Computed values

PbSrNF (R3m) was studied in PBEsol, where its E_f equals -1.51 eV per atom. Within HSE06, Ge4SSeTe2 (Pm) (-1.5% biaxial strain in the (010) plane) is found to have a computed Eg (direct) of 0.475 eV. Within PBEsol, In₂GaAlO₆ (R3) is found to have a θD from elastic constants of 539.0 K. Within PBE, Nb₃TiO₈ (C2/m) (biaxial ε∥ = -3%, (001) plane) is found to have a longest Ti bond length in the first coordination shell of 2.013 Å and a strain perpendicular to the (001) plane of 3.584 %. Sn4S7Se (R3m) was studied in PBE (remark: doubtful), where its εs equals 14.5. CuGaO2 (P3m1) (at 4 GPa) was studied in MACE-MPA-0 (machine-learned potential), where its V/N equals 12.0 Å3/atom. Measurements on CuGaO2 (R-3m) at ambient pressure find a volume of 11.32 Å³/atom (diffraction). Within LDA, L12 PdCu₃ (Pm3̄m) is found to have a lowest q = 0 optical phonon frequency ν_opt (minus sign if imaginary) of 159.6 1/cm. Within SevenNet-l3i5 (machine-learned potential), DyBi₂O₄F (P4/mmm) (remark: without LO-TO splitting) is found to have an ω_max(Γ) of 536 1/cm. Within PBEsol, YFe4Al8 (I4/mmm) (-0.8% biaxial strain in the (001) plane) is found to have a magnetic moment of 0.38 μ_B/atom. Within PET-OMAD-S (machine-learned potential), Rb₂Sn₂H₅Br (P4/mmm) is found to have a V/N of 20.7 Å3/atom. ScInAlN3 (Cc) was studied in PET-MAD-S 1.6+D3(BJ) (machine-learned potential), where its V/N equals 13.1 Å3/atom. ScAlBi₂ (R3̄m) was studied in PBE, where its density equals 7.506 g/cc, its average nearest-neighbor distance ⟨dNN⟩ equals 2.984 Å, its lattice parameter along the a axis equals 4.135 Å, its unit-cell parameter c equals 21.95 Å and its ⟨dNN⟩ (Bi site, 6-fold coordination) equals 3.009 Å. Within TPSS, a freestanding sheet of InS is found to have a conduction-band effective mass of 0.26 m_0. YScGe (I4/mmm) was studied in PET-OMat-S (machine-learned potential), where its lowest q = 0 optical phonon frequency ν_opt (minus sign if imaginary) equals 94.36 1/cm. AgInSn (I4mm) was studied in PBE+D3(BJ), where its V/N equals 22.6 Å3/atom. Ruddlesden-Popper Sr2SnO4 (I4/mmm) (+1% biaxial strain in the (001) plane, other dimensions held) was studied in PBEsol+D3, where its conduction-band effective mass equals 0.35 m_0.